Crystal, Method, Average volume per atom [Å³/atom], experiment
bromargyrite (silver bromide), r²SCAN, 24.2, volume 24.04 Å³/atom (diffraction)